DFT results

Compound, Space group, Case, Theory, Remark, Calculated E_g (direct) [eV], expt.
LiAgCl2 (110), P4/mmm, slab thickness = 13.3 Å, HSE06@PBE, -, 4.532, -
Nb2O5 (010), Pmmn, slab thickness = 6.4 Å, BLYP, -, 2.811, "bulk Nb2O5 (orthorhombic, Pbam): band gap = 3.5 eV"
tetragonal HfO2 (100), -, slab thickness = 3.6 Å, DFT (LDA), -, 3.890, "bulk HfO2 (monoclinic, P21/c): smallest direct gap = 5.61 eV (powder, 300 K, diffuse reflectance)"
MgGeO2, Pnma, "(001) surface, 5.0 Å film", PBE0@PBE, -, 5.348, -
ordered AgAl0.5Ga0.5AsI (100), C2, slab thickness = 12.3 Å, DFT-PBEsol, -, 0.998, -
ordered Na0.5K0.5Cl (11-20), R-3m, slab thickness = 8.5 Å, DFT (LDA), -, 4.174, -
Ga2PAs, P3m1, "(11-20) surface, 5.9 Å film", PBE0@PBE, -, 2.813, "GaP0.5As0.5 (alloy, F-43m): smallest direct gap = 2.04 eV (polycrystal, 1e+17 carriers per cm³, 300 K, electroreflectance)"
Cu2O, Pn-3m, -, DFT-PBE, -, 0.507, band gap = 2.1 eV (298 K)
MgS (10-10), P63mc, slab thickness = 3.5 Å, HSE06@PBE, -, 2.077, -
HfMoN2O2, C2/m, "(110) surface, 11.2 Å film", HSE06@PBE, "doubtful: the cells may differ in a second way, such as a distortion that only some of them made, so their differences needn't come from the stated change", 2.849, -
Hf2N2O, C2/c, -, PBE0@PBE, -, 4.056, -
Mg2CdZnO4, P3m1, "(11-20) surface, 8.4 Å film", DFT-PBE, -, 1.585, -
TaNO (100), C2/m, slab thickness = 6.2 Å, HSE06@PBE, -, 3.859, "bulk TaNO (C2/m): smallest direct gap = 2.59 eV (powder, optical)"
AlGaAs2, Cm, -, HSE06@PBE, -, 1.891, -
2H-SnS2, P-3m1, "nanosheet, 2L", HSE06@PBE, -, 2.549, bulk SnS2 (P-3m1): smallest direct gap = 2.88 eV (optical measurement)
KO3Cl, -, "slab cut parallel to the (010) plane, around 8 Å in thickness", HSE06@PBE, -, 6.824, -
Al5P4As, R3m, "(11-20) surface, 5.9 Å film", DFT (LDA), -, 0.332, -
hexagonal ZnTiO3 (0001), -, slab thickness = 9.2 Å, HSEsol, -, 4.955, bulk ZnTiO3 (R-3): band gap = 3.1 eV
R8 Si, -, -, HSEsol, doubtful: the gap is so narrow that the bands may be crossed or inverted, 1.478, Si (phase not stated): smallest direct gap = 3.4 eV (4 K)
CaAl2Si2-type BaCd2As2 (10-11), -, slab thickness = 6.9 Å, DFT-PBEsol, -, 0.582, "bulk BaCd2As2 (CaAl2Si2-type trigonal, P-3m1): band gap = 0.4 eV (ceramic, four-probe electrical resistivity versus temperature)"
Ge4H, -, "nanosheet, Br substituted for the outermost H atoms", hybrid DFT (HSE06), -, 0.729, -
marcasite-type OsSb2, -, -, hybrid DFT (HSE06), -, 1.400, -
wurtzite ZnS (10-10), P63mc, slab thickness = 6.6 Å, GLLB-SC, -, 4.191, "bulk ZnS (2H, P63mc): band gap = 3.91 eV (2 K, gap at Gamma)"
ordered Hf0.5Ti0.5NCl, Pmm2, -, rev-vdW-DF2, -, 1.006, -